According to evGW0, HgCdTe₂ [P4̄m2] has a computed electronic band gap of 0.79 eV. At the r2SCAN+rVV10 level, GeNbTe₆ [C2/m] shows a computed electronic band gap of 0.00 eV. At the HSE06 hybrid DFT level, CaPd₂Si₂ [I4/mmm] shows a computed electronic band gap of 0.00 eV. At the r2SCAN+rVV10 level, Cd₅Te₄Se [I4̄] shows a computed electronic band gap of 1.11 eV. As measured, Cd5Te4Se (alloy, F-43m) has a band gap of 1.43 eV (photoluminescence). At the HSE06 hybrid DFT level, La7Ga16WO36 [Cm] shows a computed electronic band gap of 1.75 eV. At the HSE06 hybrid DFT level, zinc-blende AlSb shows a computed electronic band gap of 1.76 eV. As measured, it has a band gap of 1.58 eV (sphalerite, 300 K, indirect). At the HSE06 hybrid DFT level, AgMg₂GaS₄ [Pmn2₁] shows a computed electronic band gap of 3.46 eV. According to an optimally tuned hybrid with spin-orbit coupling, alpha-Zn₃V₂O₈ has a computed electronic band gap of 4.70 eV. Measurements on it find a band gap of 2.96 eV (powder, UV-vis absorption edge with integrating sphere). At the evGW0 level, SiSe [Cmc2₁] shows a computed electronic band gap of 1.69 eV. At the HSE06+D3 level, Pb₁₆O₁₅Te [P1] (no spin) shows a computed electronic band gap of 2.33 eV. According to r2SCAN+rVV10, ZnBeTe2 [I-42d] has a computed electronic band gap of 2.30 eV. At the HSE06 hybrid DFT level, Bi₂₄RhAs₇S₄₈ [P1] shows a computed electronic band gap of 1.61 eV. At the r2SCAN meta-GGA level, Sc₃PtGe₃ [C2/m] shows a computed electronic band gap of 0.00 eV. According to r2SCAN+rVV10, Ti₅TaN₆ [C2/m] has a computed electronic band gap of 0.00 eV. According to r2SCAN meta-GGA, FeCr₂Te₄ [C2/m] has a computed electronic band gap of 0.00 eV. At the HSE06 hybrid DFT level, GaNb₃O₉ [C2/c] shows a computed electronic band gap of 4.93 eV.